{"formula": "ZrTi₂N₃(001)", "sg": "Immm", "case": "18.6 Å thick", "xc": "GGA-PBEsol", "density of states within about 0.2 eV of the Fermi energy [states/eV per atom]": 0.426}
{"formula": "Al2InGaO6", "sg": "R3", "case": "neutral In-on-Al antisite (site 1 of 2), 40-atom cell, from the pure elements", "xc": "MACE-MPA-0 (machine-learned potential)", "defect formation enthalpy ΔHf [eV]": 4.62}
{"formula": "orthorhombic GeS", "case": "ultrathin sheet, 2 layers thick", "measured": "GeS (Pnma): band gap = 1.6 eV (nanostructure, 60 layers, absorption edge)", "xc": "HSE06@PBE", "theoretical band gap [eV]": 2.13}
{"formula": "Si₂CGe", "sg": "R3m", "case": "As_Ge center, 1-in-7 replacement", "xc": "SevenNet-l3i5 (machine-learned potential)", "remark": "doubtful: it relaxed to a cell whose proportions differ from the given one's by over 8%", "substitution energy E_sub [eV]": -0.23}
{"formula": "Ti7C3N4", "sg": "R3m", "xc": "r²SCAN", "density of states within about 0.4 eV of the Fermi energy [states/eV per atom]": 0.310}
{"formula": "A15 Nb₃Al", "case": "Zn_Al center, 1-in-8 replacement", "xc": "r²SCAN", "density of states within about 0.4 eV of the Fermi energy [states/eV per atom]": 1.167}
{"formula": "KAlGeO₄", "sg": "P6₃", "xc": "GGA-PBE", "mass density [g cm⁻³]": 3.009, "mean distance to the closest neighbouring atom [angstrom]": 1.935, "unit-cell parameter a [angstrom]": 5.318, "lattice constant c [angstrom]": 9.132, "mean bond length at the K site for 9-fold coordination [angstrom]": 3.033}
{"formula": "MgCd₄ZnSe₃S₃", "sg": "Pm", "xc": "LDA", "directional harmonic mean hole mass ⟨1/mh*⟩⁻¹ [m0]": 0.265, "mixing enthalpy with respect to Pm MgCd₄ZnSe₆ and Pm MgCd₄ZnS₆ [meV atom⁻¹]": 7.453}
{"formula": "Ti₃CN₂(010)", "sg": "C2/c", "case": "4.5 Å thick", "xc": "MACE-MPA-0 (machine-learned potential)", "specific surface energy [J/m^2]": 3.37}
{"formula": "BiFeO₃", "sg": "R3c", "measured": "a = 5.58, c = 13.857 Å (powder X-ray diffraction), density = 8.4 g/cm³", "xc": "GGA-PBEsol", "remark": "not the ground state", "unit-cell parameter a [angstrom]": 5.455, "lattice constant c [angstrom]": 13.38, "mass density [g cm⁻³]": 9.039, "mean distance to the closest neighbouring atom [angstrom]": 2.027, "separation of the closest pair of atoms [angstrom]": 1.942}
{"formula": "FeO", "sg": "P42/mmc", "case": "(101) surface, 7.4 Å film", "xc": "r²SCAN", "remark": "not the ground state", "magnetic moment per atom [μB per atom]": 1.92}
{"formula": "MgCu2-type ScNi₂", "case": "Ti_Sc center, 1-in-8 replacement", "xc": "GGA-PBEsol", "substitution energy E_sub [eV]": 0.61}